Computed values

formula  space group  case  functional  remark  result  observed
cubic molybdenum(IV) oxide  Fm$\bar{3}$m  (111)-oriented surface, 8.5 Å thin film  PBEsol+DMFT  -  largest lasting moment of a d shell in the paramagnet 1.856 μB; largest instantaneous moment of a d shell 2.185 μB  -
orthorhombic YIrGa  Pnma  $\mathrm{Ti_{Y}}$, 1-in-8 replacement  DFT (r2SCAN)  -  substitution energy 1.02 eV  -
Cu$_2$Sn$_3$  -  (0001) thin film, film thickness ~8 Å  DFT (PBEsol)  -  density of states within about 0.2 eV of the Fermi level 0.625 states/eV per atom  -
cubic Co$_4$InS$_8$  F$\bar{4}$3m  (001)-oriented surface, 4.8 Å thin film  DFT (r2SCAN)  -  work function 5.34 eV  -
tetragonal Y$_5$Pd$_4$In  P4/mmm  (110)-oriented surface, 7.4 Å thin film  MACE-MPA-0 (machine-learned potential)  -  surface energy 0.85 J/m2  -
orthorhombic Ga$_7$AlAs$_8$  Fmm2  $\mathrm{Zn_{Ga}}$ (site 2 of 3), 1-in-14 replacement  BEEF-vdW  doubtful: it includes the strain energy of another functional's geometry  substitution energy 0.60 eV  -
Ti6AuGa5  Immm  Sc substituting for Ti (next to 2 Au, 6 Ga and 4 Ti), 1 in 18  DFT (PBEsol)  -  substitution energy 0.03 eV  -
tetragonal nickel diselenide  I4$_1$/amd  -  DFT (r2SCAN)  -  lattice constant a 6.983 Å; lattice constant c 9.874 Å; density 5.977 g/cm³; mean distance to the nearest neighbour 2.378 Å; shortest distance between two atoms 2.378 Å  NiSe2 (Pa-3): density = 6.7948 g/cm³ (300 K)
orthorhombic Ti$_2$PtAl$_3$  Cmmm  (010)-oriented surface, 12.0 Å thin film  EAM (force field)  -  surface energy 1.11 J/m2  -
monoclinic CaCu$_2$Sb$_2$O$_4$Se$_2$  C2/m  $\mathrm{Bi_{Sb}}$, 1-in-8 replacement  HSE06+D3(BJ)  -  density of states within about 0.4 eV of the Fermi level 0.246 states/eV per atom  -
Ga2AlN3  P31m  -  hybrid DFT (HSE06)  -  calculated widest gap near the Fermi level 3.959 eV; calculated gap between filled and empty levels 3.959 eV  Ga2AlN3 (alloy, P63mc): band gap = 4.09 eV (film, photoluminescence peak)
rhombohedral La$_6$RhCo  R$\bar{3}$  (10$\bar{1}$0)-oriented surface, 9.7 Å thin film  DFT (PBEsol)  -  work function 2.76 eV  -
AlB2-type molybdenum diboride  -  -  PBEsol+D3(BJ)  -  density of states within about 0.4 eV of the Fermi level 0.480 states/eV per atom  -
BaRhCu$_2$  -  (11$\bar{2}$0) thin film, roughly 8 angstroms thick, using the ordered phase's crystallographic axes, outermost copper atoms replaced by nickel  hybrid DFT (HSE06)  doubtful: the run may have ended in a false, metastable or unconverged electronic or spin state  density of states within about 0.2 eV of the Fermi level 0.202 states/eV per atom; spin polarisation near the Fermi level 18.94 %; largest spin moment on one atom 0.958 μB  -
Zr4SiC2P  P-6m2  -  hybrid DFT (HSE06)  -  calculated band gap 0.00 eV  -
LaIrAl  -  (010) film, about 8 Å thick (on the ordered crystal's own axes), with In for the outermost Al  hybrid DFT (HSE06)  -  density of states within about 0.2 eV of the Fermi level 0.579 states/eV per atom  -
rhombohedral AuSn$_2$Bi  R$\bar{3}$m  -  PET-OMat-S (machine-learned potential)  -  volume 27.6 Å³/atom  -
tetragonal La$_2$Pd$_2$In  P4/mbm  $\mathrm{Ag_{Pd}}$, 1-in-12 replacement  DFT (PBEsol)  -  substitution energy 1.04 eV  -
2H-tungsten(IV) selenide  -  -  DD-RSH-CAM  -  calculated widest gap near the Fermi level 1.515 eV; calculated gap between filled and empty levels 1.515 eV  band gap = 1.3 eV (2H, time-resolved ARPES)
tetragonal Nb$_3$Se$_2$  I4/mmm  -  DFT-LDA  -  elastic constant C33 61.25 GPa; elastic constant C44 17.83 GPa; Poisson's ratio (Hill average) 0.248  -
monoclinic CoNi$_7$Ge$_4$  Pm  $\mathrm{Ag_{Ni}}$ (site 2 of 7), 1-in-14 replacement  PET-OMat-S (machine-learned potential)  -  substitution energy 1.55 eV  -
tetragonal GaAl$_4$N$_2$P$_3$  I$\bar{4}$m2  (100)-oriented surface, 5.4 Å thin film  DFT (r2SCAN)  -  surface energy 1.12 J/m2  -
Ru3RhAl4  P4/mmm  (110) surface, 4.2 Å film  r2SCAN+SOC  doubtful: it includes the strain energy of another functional's geometry  surface energy 2.53 J/m2  -
Ca3Mg4  P63/m  (0001) surface, 5.4 Å film  DFT (PBEsol)  -  surface energy 0.59 J/m2  -